Computed values

vdW-DF-cx gives LiZrIrGe (F-43m) a lowest zone-centre optic mode frequency (negative when imaginary) of 154.2 1/cm. vdW-DF gives rhombohedral In4GaN5 (R-3m) (cell parameters taken from Sc4GaN5) a computed E_g (direct) of 1.199 eV. When Ga0.2In0.8N (alloy, P63mc) is measured, the band gap is 0.98 eV (film, 10 K, photoluminescence). hybrid DFT (HSE06) gives cubic TiRuRhMg (F-43m) (cell parameters taken from TiRuRhIn) a DOS within ~0.2 eV of E_F of 0.472 states/eV per atom and a ⟨v_F⟩ of 6.494 10⁵ m/s. DFT (LDA) predicts that trigonal CoAg3C6As6 (P-31m) (remark: doubtful: it relaxed to a cell whose proportions differ from the given one's by over 8%) has a hole effective mass m_h* harmonically averaged over directions of 1.284 mₑ, a second-order elastic constant C11 of -25.38 GPa, a second-order elastic constant C12 of 67.38 GPa, a second-order elastic constant C13 of 25.27 GPa and a second-order elastic constant C33 of 62.18 GPa.